1. orthorhombic MnFe2Pb3 (space group Cmmm, No. 65): DFT-PBEsol average volume per atom 19.8 Å3/atom
2. CrPt9Cu2 (space group P4/mmm): HISS computed energy band gap 0.00 eV
3. tetragonal VRh2 (space group I4/mmm, No. 139), on the lattice of CrRh2: MACE-MPA-0 (machine-learned potential) bulk modulus 248 GPa
4. cubic Sr2HfPtO6 (space group Fm-3m, No. 225), at 10 GPa: LAK directionally averaged hole effective mass (harmonic mean) 1.619 m_e
5. Fe3As2O8 (space group P-1): r²SCAN+rVV10 magnetic moment 0.92 μB per atom
6. tetragonal Pb5Bi2OSe (space group P4/mmm, No. 123): LAK (remark: doubtful: it includes the strain energy of another functional's geometry) formation energy -0.30 eV atom⁻¹
7. Ru3Pt2Ni (space group P3m1): SevenNet-l3i5 (machine-learned potential) (remark: without LO-TO splitting) highest Γ-point phonon frequency 255 1/cm
8. trigonal TiTaS2Te2 (space group P3m1, No. 156): MACE-MPA-0 (machine-learned potential) (remark: doubtful: it includes the strain energy of another functional's geometry) formation energy -0.85 eV atom⁻¹
9. hexagonal Hf2ScN (space group P63/mmc, No. 194): MACE-MPA-0 (machine-learned potential) elastic stiffness constant C44 49.88 GPa, Voigt-Reuss-Hill Poisson ratio ν_VRH 0.255, longitudinal sound speed in the polycrystalline material 4.637 km/s, transverse sound velocity v_t of the polycrystalline aggregate 2.659 km/s, θ_D^el 339.4 K
10. rhombohedral Ti3Co4Cu (space group R-3m, No. 166): EAM (force field) average volume per atom 13.5 Å3/atom
11. tetragonal MgZr2Pt9 (space group P4/mmm, No. 123), +1% biaxial strain in the (110) plane: r²SCAN+D3(BJ)+SOC computed energy band gap 0.00 eV
12. orthorhombic GaAl5SbAs5 (space group Pmm2, No. 25), +1.5% shear strain between [100] and [010]: rMS-RPBEl m_e* 0.19 m_e
13. tetragonal LiAg2TaSe4 (space group I-4, No. 82), -3% uniaxial strain along [100]: DFT-PBEsol average volume per atom 25.0 Å3/atom
14. tetragonal TaV7 (space group I4/mmm, No. 139): RPA@r²SCAN (remark: doubtful: it includes the strain energy of another functional's geometry) formation energy 0.02 eV atom⁻¹
15. tetragonal GdAgOTe (space group P4/nmm, No. 129): hybrid DFT (HSE06) (remark: doubtful) directionally averaged hole effective mass (harmonic mean) 0.434 m_e
16. cubic IrCo (space group Pm-3m, No. 221): PBEsol+DMFT (remark: not the ground state) computed energy band gap 0.00 eV
17. trigonal Pb3P2Se6 (space group P-3, No. 147): DFT (r2SCAN) m_e* 0.40 m_e
18. Ga2Si4O11 (space group P-1): HSE06+D3 ρ_calc 3.057 g/cm³, average nearest-neighbor distance ⟨d_NN⟩ 1.638 Å, lattice parameter a 5.266 Å, b-axis length 5.267 Å, unit cell dimension c 9.656 Å, average distance from the Ga site to its 5 nearest neighbors 1.895 Å
19. tetragonal NbCr4Al3 (space group P4/mmm, No. 123): rVV10 bulk modulus 140 GPa
20. Ca2LaInSi (space group I4mm): DFT (LDA) mean density of states in a window of roughly ±0.2 eV centred on E_F 1.070 states/eV per atom
21. tetragonal CdMnOS (space group P4/nmm, No. 129): CHGNet 0.3.0 (machine-learned potential) (remark: not the ground state) average volume per atom 18.8 Å3/atom
22. rhombohedral Ta2Mn3Co (space group R-3m, No. 166): DFT-PBEsol mean density of states in a window of roughly ±0.2 eV centred on E_F 1.099 states/eV per atom
23. In4NP2Sb (space group P3m1), P3m1 order with 10% unlike pairs: MACE-MPA-0 (machine-learned potential) formation energy 0.02 eV atom⁻¹
24. monoclinic W2VS3Se3 (space group Cm, No. 8), +3% biaxial strain in the (100) plane: rev-vdW-DF2 mean density of states in a window of roughly ±0.2 eV centred on E_F 0.410 states/eV per atom, E(ε) − E(0) 11.86 meV/atom, mean biaxial stress (tension positive) 3.210 GPa
25. In6AlAs6P (space group R3m): SevenNet-l3i5 (machine-learned potential) Hill-averaged shear modulus G_H 23.36 GPa, polycrystalline Young's modulus (Hill) 60.95 GPa, elastic stiffness constant C11 86.04 GPa, elastic stiffness constant C12 36.09 GPa, elastic stiffness constant C13 32.67 GPa, elastic stiffness constant C33 92.47 GPa
26. gamma-TiAl: DFT-PBEsol mean density of states in a window of roughly ±0.2 eV centred on E_F 0.929 states/eV per atom, average electron speed at the Fermi level 3.605 10⁵ m/s
27. U4B3C5 (space group Pmm2), +1.2% uniaxial strain along [100]: DFT (r2SCAN) longest C bond length in the first coordination shell 1.577 Å, average lateral strain -0.280 %
28. bcc Fe, -0.8% uniaxial strain along [111]: DFT (LDA) computed energy band gap 0.00 eV; vs experimental value: unstrained Fe (Im-3m): band gap 0 eV (a metal, no gap)
29. Al4Ni3Ag (space group P-4m2): MACE-MPA-0 (machine-learned potential) Hill-averaged shear modulus G_H 48.46 GPa, polycrystalline Young's modulus (Hill) 129.1 GPa, elastic stiffness constant C11 166.0 GPa, elastic stiffness constant C12 130.0 GPa, elastic stiffness constant C13 98.55 GPa, elastic stiffness constant C33 170.8 GPa
30. YAgSe2 (space group P-421m): HSEsol computed lowest direct band-gap energy E_dir 1.794 eV
31. rhombohedral LaFeO3 (space group R-3c, No. 167): DFT-PBEsol ρ_calc 7.203 g/cm³, average nearest-neighbor distance ⟨d_NN⟩ 2.035 Å, lattice parameter a 5.442 Å, unit cell dimension c 13.09 Å, average distance from the La site to its 6 nearest neighbors 2.576 Å; vs experimental value: LaFeO3 (orthorhombic, Pnma): density 6.63 g/cm³
32. tetragonal Rb2NbBr2I4 (space group I4/mmm, No. 139): SevenNet-0 (machine-learned potential) formation energy -1.23 eV atom⁻¹